SnGeO4 in I-4m2, +1% biaxial strain in the (001) plane / r²SCAN (remark: without LO-TO splitting) / highest optical phonon frequency at Γ 792 cm^-1
In5P2AsSb2 in I-4m2 / GAM (remark: without LO-TO splitting) / highest optical phonon frequency at Γ 275 cm^-1
Hf5ZrO6 in P-6 / SevenNet-0 (machine-learned potential) (remark: without LO-TO splitting) / highest optical phonon frequency at Γ 598 cm^-1
InYAl in P63/mmc / MACE-MPA-0 (machine-learned potential) (remark: without LO-TO splitting) / highest optical phonon frequency at Γ 264 cm^-1
BaCuSnSb in Cmcm / r²SCAN (remark: without LO-TO splitting) / highest optical phonon frequency at Γ 160 cm^-1
HfZr2Cu in P4/mmm, +0.8% isotropic strain within the (001) plane / r²SCAN (remark: without LO-TO splitting) / highest optical phonon frequency at Γ 175 cm^-1
NiSi in Pmmn, under +3% shear between [010] and [100] / HSE (remark: without LO-TO splitting) / highest optical phonon frequency at Γ 420 cm^-1; vs lab value: NiSi (Pnma): highest zone-centre phonon = 398 cm⁻¹ (film, Raman scattering at room temperature)
Pt2Si in I4/mmm, -1.2% biaxial strain in the (100) plane / r²SCAN (remark: without LO-TO splitting) / highest optical phonon frequency at Γ 342 cm^-1